Calculated properties

CsPbI3 in Cmcm, no. 63 by HSE06 hybrid DFT → calculated Eg^dir 3.08 eV
Na3TaO4 in C2/m, no. 12 by HSE06 hybrid DFT → calculated Eg^dir 5.50 eV, density ρ 4.49 g/cc
Ga3S4 in Pnnm, no. 58 by r2SCAN meta-GGA → calculated Eg^dir 1.97 eV
ZnGa2GeN4 in P-42m, no. 111 by HSE06 hybrid DFT → calculated Eg^dir 2.68 eV, density ρ 6.11 g/cc, E_compound − E_competing phases 34 meV atom⁻¹; vs experiment: ZnGa2GeN4 (alloy, P63mc): band gap 3.02 eV
CsLiSO3·2H2O in Cm, no. 8 by HSE06 hybrid DFT → calculated Eg^dir 6.38 eV
BN in P-6m2, no. 187 by HSE06 hybrid DFT → calculated Eg^dir 5.89 eV; vs experiment: BN (hexagonal (h-BN), P63/mmc): smallest direct gap 6.4 eV (film, 300 K, photocurrent spectroscopy)
YScO3 in Pnma, no. 62 by HSE06 hybrid DFT → calculated Eg^dir 6.33 eV
Cu2InGaO4 in R-3m, no. 166 by HSE06 hybrid DFT → calculated Eg^dir 3.02 eV, density ρ 6.32 g/cc, E_compound − E_competing phases 53 meV atom⁻¹
KY2CuS4 in Cmcm by HSE06 hybrid DFT → calculated Eg^dir 2.14 eV, density ρ 3.71 g/cc, E_compound − E_competing phases -15 meV atom⁻¹
Bi2HgS4 in Fd-3m, no. 227 by HSE06 hybrid DFT → calculated Eg^dir 1.35 eV; vs experiment: Bi2HgS4 (C2/m): band gap 1.41 eV (powder, diffuse reflectance)
Tl2SrO2 in R-3m, no. 166 by HSE06 hybrid DFT → calculated Eg^dir 2.63 eV
Na3VSeS3 in P21, no. 4 by HSE06 hybrid DFT → calculated Eg^dir 1.79 eV